First-principles data

CdIn₄I₆ (cadmium indium iodide) (P4/mnc, tetragonal) | r2SCAN+rVV10 | pressure coefficient of the mean refractive index 135.10 10⁻³ per GPa | maximum stress-optic constant C 88 per TPa | maximum acousto-optical figure of merit n⁶p²/(ρv³) for longitudinal sound waves 854.41 10⁻¹⁵ s³/kg | largest Brillouin scattering figure of merit n⁷p²/ρv 4860.4 10⁻⁹ m² s/kg
Li2CdS2 (P-3m1) | r2SCAN meta-GGA | theoretical density 3.65 g/cm³ | E_hull (compound itself excluded from the hull) 44 meV/atom | E_coh 3.21 eV atom⁻¹
LiPtTe (lithium platinum telluride) (F-43m, cubic) | r2SCAN meta-GGA | room-temperature resistivity 22.0 μΩ·cm
ThMn₂B₆ (thorium manganese boride) (Immm, orthorhombic) | r2SCAN meta-GGA | net magnetic moment μ 0.00 μB/atom
calcium metaphosphate (Pbca, orthorhombic), spin polarization neglected | r2SCAN meta-GGA | volume 14.8 A^3/atom [experiment: CaP2O6 (Cc): volume 12.78 Å³/atom (273 K, diffraction)]
ScRu₂ intermetallic (Fd-3m, cubic) | r2SCAN meta-GGA | theoretical density 8.44 g/cm³ | E_hull (compound itself excluded from the hull) 44 meV/atom | density of states at the Fermi level 0.80 per eV per atom
SrLaCu2Sb2 (P-3m1) | r2SCAN meta-GGA | formation enthalpy -0.88 eV atom⁻¹
(NOF2)(BF4) (Cm) | optB86b-vdW | theoretical density 2.22 g/cm³ | E_hull (compound itself excluded from the hull) 54 meV/atom